compound  space group  system  functional  remark  result  experimental value
Ge4SSe2Te  Pm  neutral antisite S on the Se sublattice (SSe) (site 1 of 2), 32-site supercell  PBE0@PBE  -  calculated largest eigenvalue gap in the neighborhood of the Fermi level 1.587 eV; calculated energy separation between the highest filled and lowest empty states 1.587 eV  -
rock-salt CsCl  -  -  mBJ  -  calculated largest eigenvalue gap in the neighborhood of the Fermi level 7.456 eV; calculated energy separation between the highest filled and lowest empty states 7.456 eV  CsCl (Pm-3m): band gap 8.3 eV
wurtzite CdTe  P63mc  Mn dopant on a Cd site (MnCd), doped with 12.5% manganese and biaxially strained by +1.6% in the (0001) plane  HSE03  -  calculated largest eigenvalue gap in the neighborhood of the Fermi level 1.352 eV; calculated energy separation between the highest filled and lowest empty states 1.352 eV; total spin magnetic moment of the cell 5 Bohr magnetons; highest spin magnetic moment among all atomic sites 4.454 Bohr magnetons  CdTe (P63mc): band gap 1.47 eV (film, UV-Vis absorption)
ScYSi2O7  C2  neutral Si vacancy, 33-atom cell  HSEsol  -  calculated largest eigenvalue gap in the neighborhood of the Fermi level 3.203 eV; calculated energy separation between the highest filled and lowest empty states 1.832 eV; total spin magnetic moment of the cell 4 Bohr magnetons; highest spin magnetic moment among all atomic sites 0.993 Bohr magnetons  -
SnSi4C5  P3m1  Ge dopant on a Si site (GeSi) (site 4 of 4), 1 of 16 replaced  HSE06@PBE  -  calculated largest eigenvalue gap in the neighborhood of the Fermi level 1.885 eV; calculated energy separation between the highest filled and lowest empty states 1.885 eV  -
Mg2ZnO3  I4/mmm  Li substituting for Mg, under +1.6% of biaxial strain in the (001) plane, 10% Li  DFT (r2SCAN)  doubtful: the cells may be in different spin or electronic states, so their differences needn't come from the stated change  calculated largest eigenvalue gap in the neighborhood of the Fermi level 3.516 eV  -
Sc2O2Se  I4/mmm  -  revPBE  -  calculated largest eigenvalue gap in the neighborhood of the Fermi level 1.197 eV; calculated energy separation between the highest filled and lowest empty states 1.197 eV  -
anti-CdCl2-type Cs2O  R-3m  F dopant on an O site (FO), doped with 25% fluorine and biaxially strained by +2% in the (0001) plane  DFT (r2SCAN)  doubtful: the cells may be in different spin or electronic states, so their differences needn't come from the stated change  calculated largest eigenvalue gap in the neighborhood of the Fermi level 0.359 eV  undoped Cs2O (R-3m): band gap 2.0 eV (approximate)
MnRb2S2  Ibam  neutral Mn monovacancy (VMn), 30-site supercell  r2SCAN+rVV10  not the ground state  calculated largest eigenvalue gap in the neighborhood of the Fermi level 1.785 eV; calculated energy separation between the highest filled and lowest empty states 0.000 eV  -
InGaN2  P3m1  -  DFT (PBEsol)  -  calculated largest eigenvalue gap in the neighborhood of the Fermi level 0.227 eV; calculated energy separation between the highest filled and lowest empty states 0.227 eV  In0.5Ga0.5N (alloy, wurtzite, P63mc): band gap 1.75 eV (film, 295 K, optical absorption)
P  -  substitutional Ge (GeP) in a sheet, 1 of 32 replaced  DFT (PBEsol)  -  calculated largest eigenvalue gap in the neighborhood of the Fermi level 0.904 eV; calculated energy separation between the highest filled and lowest empty states 0.437 eV  -
GaIn2Sc2N5  Cm  C dopant on a N site (CN) (site 4 of 5), 1 of 15 replaced  HSE03  -  calculated largest eigenvalue gap in the neighborhood of the Fermi level 1.605 eV; calculated energy separation between the highest filled and lowest empty states 0.628 eV; total spin magnetic moment of the cell 0.999 Bohr magnetons; highest spin magnetic moment among all atomic sites 0.278 Bohr magnetons  -
GaAl3N4  Pm-3m  neutral antisite Ga on the Al sublattice (GaAl), 32-site supercell  HSE06@PBE  -  calculated largest eigenvalue gap in the neighborhood of the Fermi level 3.089 eV; calculated energy separation between the highest filled and lowest empty states 3.089 eV  Al0.75Ga0.25N (alloy, wurtzite, P63mc): band gap 5.25 eV (film, 300 K, deep-UV photoluminescence)
Zn5MgO6  Cm  neutral O monovacancy (VO) (site 3 of 6), 36-site supercell  DFT (PBE)  -  calculated largest eigenvalue gap in the neighborhood of the Fermi level 1.799 eV; calculated energy separation between the highest filled and lowest empty states 1.799 eV  -
Mo3WSe8  Pmm2  -  PBE+D3(BJ)  -  calculated largest eigenvalue gap in the neighborhood of the Fermi level 0.752 eV; calculated energy separation between the highest filled and lowest empty states 0.752 eV  -
MnNaO2  P2/c  -  PBEsol+U  -  calculated largest eigenvalue gap in the neighborhood of the Fermi level 1.978 eV; calculated energy separation between the highest filled and lowest empty states 1.978 eV  -
ZnS  Cmc21  under -1% of biaxial strain in the (10-10) plane  DFT (r2SCAN)  -  calculated largest eigenvalue gap in the neighborhood of the Fermi level 2.674 eV; calculated energy separation between the highest filled and lowest empty states 2.674 eV  unstrained ZnS (zinc blende, F-43m): band gap 3.68 eV (direct, bulk)
molybdenite (MoS2)  P63/mmc  at a (0001) biaxial strain of +1.5%  DFT (LDA)  -  calculated largest eigenvalue gap in the neighborhood of the Fermi level 0.711 eV; calculated energy separation between the highest filled and lowest empty states 0.711 eV  -
ZrHf3O8  Pmm2  neutral O monovacancy (VO) (site 2 of 6), 24-site supercell  AM05  -  calculated largest eigenvalue gap in the neighborhood of the Fermi level 2.506 eV; calculated energy separation between the highest filled and lowest empty states 0.881 eV  -
Al3Sc5N8  P-6m2  neutral antisite Al on the Sc sublattice (AlSc) (site 3 of 3), 48-site supercell  hybrid DFT (HSE06)  -  calculated largest eigenvalue gap in the neighborhood of the Fermi level 2.565 eV; calculated energy separation between the highest filled and lowest empty states 2.565 eV  -
HgMgF4  Cmmm  neutral antisite Hg on the Mg sublattice (HgMg), 24-atom simulation cell, -0.8% equibiaxial strain parallel to (100), a {110} plane of the underlying tetragonal lattice  PBE0@PBE  -  calculated largest eigenvalue gap in the neighborhood of the Fermi level 4.352 eV; calculated energy separation between the highest filled and lowest empty states 4.352 eV  -
delafossite ScCuO2  R-3m  neutral O monovacancy (VO), 28-site supercell  DFT (PBEsol)  -  calculated largest eigenvalue gap in the neighborhood of the Fermi level 1.553 eV; calculated energy separation between the highest filled and lowest empty states 1.553 eV  undoped ScCuO2 (3-layer polytype, R-3m): optical gap 3.88 eV (powder, UV-vis absorption spectra)
rock-salt PbTe  -  neutral O interstitial (O_{i}), 32-site supercell  DFT (PBEsol)  -  calculated largest eigenvalue gap in the neighborhood of the Fermi level 0.471 eV; calculated energy separation between the highest filled and lowest empty states 0.471 eV  undoped PbTe (Fm-3m): band gap 0.32 eV (direct)
4H-SiC  P63mc  -  revPBE+D3(BJ)  -  calculated largest eigenvalue gap in the neighborhood of the Fermi level 2.232 eV; calculated energy separation between the highest filled and lowest empty states 2.232 eV  band gap 3.1 eV (4H, 298 K)
MoSeTe  P-3m1  neutral antisite Te on the Se sublattice (TeSe), (0001) biaxial strain ε = +1.2% (indexed on the ordered crystal's axes), 24 atoms per cell  PBE0@PBE  -  calculated largest eigenvalue gap in the neighborhood of the Fermi level 1.528 eV; calculated energy separation between the highest filled and lowest empty states 1.528 eV  -
rhombohedral SbI3  -  at a (0001) biaxial strain of -0.5%  PBE0  -  calculated largest eigenvalue gap in the neighborhood of the Fermi level 3.386 eV; calculated energy separation between the highest filled and lowest empty states 3.386 eV  unstrained SbI3 (R-3): band gap 2.1 eV (single crystal, 295 K, optical absorption)
HfSe2  -  sheet, under -0.8% of biaxial strain in its plane  hybrid DFT (HSE06)  -  calculated largest eigenvalue gap in the neighborhood of the Fermi level 1.030 eV; calculated energy separation between the highest filled and lowest empty states 1.030 eV  -
Zn2Mg3O5  I4/mmm  In dopant on a Mg site (InMg) (site 1 of 2), 1 of 15 replaced  r2SCAN+rVV10  -  calculated largest eigenvalue gap in the neighborhood of the Fermi level 2.421 eV; calculated energy separation between the highest filled and lowest empty states 0.000 eV  -
Nb2LiNaO6  R3  -  DFT (r2SCAN)  -  calculated largest eigenvalue gap in the neighborhood of the Fermi level 4.518 eV; calculated energy separation between the highest filled and lowest empty states 4.518 eV  -
Al6ZnSiN8  Pm  -  HSE06@PBE  -  calculated largest eigenvalue gap in the neighborhood of the Fermi level 4.834 eV; calculated energy separation between the highest filled and lowest empty states 4.834 eV  -
SiGe5N8  I-4  neutral O interstitial, 28-atom cell  DFT (PBE)  -  calculated largest eigenvalue gap in the neighborhood of the Fermi level 1.694 eV; calculated energy separation between the highest filled and lowest empty states 1.694 eV  -
Ga3PAs2  Imm2  neutral antisite As on the Ga sublattice (AsGa) (next to 2 As and 2 P), 30-site supercell  PBE0@PBE  -  calculated largest eigenvalue gap in the neighborhood of the Fermi level 1.445 eV; calculated energy separation between the highest filled and lowest empty states 1.445 eV  -